Benchmark for olivine-type Tm2ZnS4

### Volume
| source | value | notes |
|---|---|---|
| DFT-LDA | 21.78 Å³/atom | calculated |
| r2SCAN+rVV10 | 22.75 Å³/atom | calculated |
| vdW-DF3-opt2 | 22.83 Å³/atom | calculated |
| DFT (PBEsol) | 22.47 Å³/atom | calculated |
| AM05 | 22.65 Å³/atom | calculated |
| r2SCAN0 | 22.96 Å³/atom | calculated |
| hybrid DFT (HSE06) | 23.19 Å³/atom | calculated |
| revTPSS | 23.12 Å³/atom | calculated |
| PBE0 | 23.16 Å³/atom | calculated |
| DFT (r2SCAN) | 23.03 Å³/atom | calculated |
| DFT (PBE) | 23.44 Å³/atom | calculated |
| RPBE | 24.23 Å³/atom | calculated |
| PBE+D3 | 22.67 Å³/atom | calculated |
| vdW-DF-cx | 22.66 Å³/atom | calculated |
| expt. | 23.21 Å³/atom | diffraction |

### Density
| source | value | notes |
|---|---|---|
| DFT (r2SCAN) | 5.47 g/cm³ | calculated |
| expt. | 5.42 g/cm³ | olivine type, calculated from X-ray cell |
| expt. | 5.43 g/cm³ | olivine type |